orthorhombic W2Al2S7O (Imm2, #44) | PET-OMAD-S (machine-learned potential) | highest zone-centre vibration of the computed cell: 520.3 cm⁻¹
monoclinic Li6H5F (C2/m, #12) | PBEsol | transverse speed of sound in a polycrystal: 6.241 km/s | elastic Debye temperature: 1019 K
hexagonal Rb2NaP (P63/mmc, #194), +1.5% biaxial strain in (0001), no Poisson relaxation | PBEsol | energy relative to the unstrained cell: 1.717 meV/atom | mean in-plane stress, positive in tension: 0.622 GPa
K4Na3LiS2Se2 (Fmm2) | r²SCAN+SOC | formation energy: -1.3 eV/atom
tetragonal Ba4MgAl (P4/mmm, #123) | LAK (remark: doubtful: it includes the strain energy of another functional's geometry) | formation energy: -0.1 eV/atom
tetragonal Ir4PdAuZn6 (I4/mmm, #139) | LDA | density of states within about 0.4 eV of the Fermi level: 0.504 states/eV per atom
orthorhombic CaSe3 (Aea2, #41) | mTASK | computed smallest direct gap: 1.050 eV
orthorhombic PbHg4Te5 (Imm2, #44) | r²SCAN+rVV10 | computed smallest direct gap: 0.826 eV
CdZn3S3Te (Cm), +3% uniaxial strain along [100] | r2SCAN | energy relative to the unstrained cell: 4.391 meV/atom | uniaxial stress, positive in tension: 2.050 GPa
tetragonal SrZnSi (I41md, #109) | PET-MAD-S 1.6 (machine-learned potential) | lowest optical phonon at the zone centre (negative if imaginary): 99.83 cm⁻¹
YSc3O8 (Cm) | r2SCAN | volume: 11 Å³/atom
orthorhombic W2Ni (Cmmm, #65) | HSE06 | computed band gap: 0.0 eV
rhombohedral CsKLiSb (R3m, #160) | SCAN+rVV10 | formation energy: -0.5 eV/atom
FeSb2 (I4/mcm) | BLYP | density of states within about 0.2 eV of the Fermi level: 0.870 states/eV per atom | spin polarisation near the Fermi level: -49.99 % | largest spin moment on one atom: 2.485 μB
monoclinic Sr2Zn2In2Cd3Ga (C2, #5) | r2SCAN | volume: 24 Å³/atom
tetragonal CuAu2In (P4/mmm, #123) | PBEsol | elastic constant C13: 135.8 GPa | elastic constant C33: 158.8 GPa | elastic constant C44: 49.03 GPa | Poisson's ratio (Hill average): 0.413 | longitudinal speed of sound in a polycrystal: 3.459 km/s | transverse speed of sound in a polycrystal: 1.335 km/s
monoclinic ZrTiO4Br4 (C2, #5) | rVV10 (remark: without LO-TO splitting) | highest zone-center phonon: 867 cm-1
hexagonal Zr4GaSnC2 (P-6m2, #187) | AM05 | density of states within about 0.2 eV of the Fermi level: 0.294 states/eV per atom
hexagonal Cr5Ta (P6/mmm, #191) | PET-OMat-S (machine-learned potential) (remark: without LO-TO splitting) | highest zone-center phonon: 383 cm-1
Ti4W5 (P-3m1) | HSE06 | formation energy: 0.1 eV/atom
tetragonal hafnia, -1.2% (001) biaxial strain | PBEsol | energy relative to the unstrained cell: 6.447 meV/atom | mean in-plane stress, positive in tension: -7.703 GPa
TiRhAs (F-43m) | PBEsol (remark: without LO-TO splitting) | highest zone-center phonon: 257 cm-1
hexagonal AuAg3 (P63/mmc, #194) | EAM (force field) | volume: 17 Å³/atom
trigonal AgCuF6 (P312, #149) | HISS | magnetic moment: 0.0 μB/atom
monoclinic Cu2HgSiSSe3 (Cm, #8) | HSE06 | volume: 22 Å³/atom
cubic lithium zinc phosphide (F-43m, #216) | PBEsol | volume: 15 Å³/atom [measured: volume 16.08 Å³/atom (diffraction)]
tetragonal BeAg2I4 (I-42m, #121) | GFN1-xTB (tight binding) | elastic constant C33: 30.38 GPa | elastic constant C44: 9.23 GPa | Poisson's ratio (Hill average): 0.315 | longitudinal speed of sound in a polycrystal: 2.250 km/s | transverse speed of sound in a polycrystal: 1.170 km/s | elastic Debye temperature: 118.8 K
rhombohedral Mo2WB6 (R-3m, #166) | optB86b-vdW (remark: doubtful: the cell and its end members may not have kept one structure) | energy of mixing from MoB2 and WB2 in the P6/mmm structure: -12.54 meV/atom
hexagonal Ti2CuAg3 (P-6m2, #187) | PBEsol (remark: without LO-TO splitting) | highest zone-center phonon: 229 cm-1
rhombohedral Hf2Mn3Ir (R-3m, #166), -1% (11-20) biaxial strain | HSE06 (remark: not the ground state) | density of states within about 0.2 eV of the Fermi level: 0.370 states/eV per atom | spin polarisation near the Fermi level: 1.63 % | largest spin moment on one atom: 3.737 μB | energy relative to the unstrained cell: 3.063 meV/atom | mean in-plane stress, positive in tension: -3.026 GPa
monoclinic In2GaAlAsSb3 (Cm, #8) | HSE06 | hole mass (harmonic mean over directions): 0.104 m_e | energy of mixing from Ga3AlAsSb3 and In3AlAsSb3 in the Cm structure: -4.221 meV/atom
rhombohedral Y4Ga2Al (R-3m, #166) | HSE06 | volume: 26 Å³/atom